DFT results

| Compound | Space group | Case | Theory | Remark | Average volume per atom [Å³/atom] | experiment |
|---|---|---|---|---|---|---|
| FrCsAu6Se4 | C2/m | +0.8% biaxial strain in the (010) plane | r2SCAN | doubtful: it relaxed to a cell whose proportions differ from the given one's by over 8% | 32.2 | - |
| Ba4Hf3S10 | I4/mmm | - | PET-MAD-S 1.6 (machine-learned potential) | - | 26.0 | - |
| Bi2Se | P-3m1 | - | GFN1-xTB (tight binding) | - | 28.8 | - |
| UTi₂ | No. 227 | - | SevenNet-l3i5 (machine-learned potential) | - | 20.1 | - |
| Ta5Mn3 | P4/mmm | +1.5% uniaxial strain along [001] | PBEsol | - | 15.0 | - |
| SbGaO₂Se | No. 99 | (001) plane strained biaxially by -0.75% | MACE-MPA-0 (machine-learned potential) | - | 16.9 | - |
| HfZrIr₆B | No. 216 | (001) plane strained biaxially by +1.5% | SevenNet-0 (machine-learned potential) | - | 15.1 | - |
| RhPd | No. 141 | [001] axis strained uniaxially by +1% | PET-OMat-S (machine-learned potential) | - | 14.7 | - |
| HfRhPb | No. 62 | [100] axis strained uniaxially by +1.5% | r2SCAN | - | 20.3 | - |
| MnCo₂Al₂Ga₂ | No. 99 | - | PBEsol | - | 12.9 | - |
| CdSnO₂ | No. 31 | [010] axis strained uniaxially by -0.75% | r²SCAN+rVV10 | - | 15.4 | - |
| HgZn₅S₅Se | No. 156 | [0001] axis strained uniaxially by -0.8% | LDA | - | 20.0 | - |
| Mn3Fe2Ni2 | Imm2 | at 10 GPa | PBEsol | doubtful | 10.0 | - |
| B2 IrAl | Pm-3m | -0.75% biaxial strain in the (111) plane | optB88-vdW | - | 13.8 | - |
| A15 V3Si | Pm-3n | -1.5% uniaxial strain along [111] | vdW-DF2 | - | 13.5 | unstrained V3Si (Pm-3n): volume 13.24 Å³/atom (diffraction) |
| Co2Ru2Ni3 | R3m | - | PBEsol | - | 11.5 | - |
| Cs2NbVS4 | P-6m2 | - | LDA | - | 20.4 | - |
| 2H-CuAlO2 | P63/mmc | - | r2SCAN | - | 9.9 | volume 9.99 Å³/atom (diffraction) |
| MnAu2Ag6 | P-1 | +2% uniaxial strain along [100] | SevenNet-l3i5 (machine-learned potential) | - | 17.8 | - |
| Y₃Pd₂Mg | No. 123 | - | SG4 | - | 22.7 | - |
| Pd₄Ni | No. 166 | AFM, alternating (112̄0) planes | PBEsol | - | 13.8 | - |
| TaPt6Ge | P4/mmm | - | TM | - | 15.2 | - |
| NbReS₃Se | No. 156 | - | r²SCAN+rVV10 | - | 19.2 | - |
| ScInS₂ | No. 194 | (101̄0) plane strained biaxially by -0.5% | r2SCAN | - | 22.4 | - |
| CoAg₂Ni₆Cu₆ | No. 42 | at a pressure of 4 GPa | PBEsol | - | 11.4 | - |
| Se | Pnnm | - | r²SCAN+D3(BJ) | - | 30.7 | Se (P21/c): volume 29.25 Å³/atom (150 K, diffraction) |
| Hg₄CdS₃Se₂ | No. 160 | - | PET-MAD-S 1.6 (machine-learned potential) | - | 22.1 | - |
| BaCa₂Cu₂Ga₂ | No. 166 | - | r2SCAN | - | 26.8 | - |
| LaPd | Cmcm | - | r2SCAN | - | 25.6 | - |
| PuIr₂Si₂ | No. 129 | [110] axis strained uniaxially by +0.75% | MACE-MPA-0 (machine-learned potential) | not the ground state | 17.1 | - |
| Sr₂Ca₄SeTe₅ | No. 12 | [010] axis strained uniaxially by +1% | PET-OMat-S (machine-learned potential) | - | 33.5 | - |
| UCu2P2 | P-3m1 | - | SevenNet-l3i5 (machine-learned potential) | - | 16.6 | - |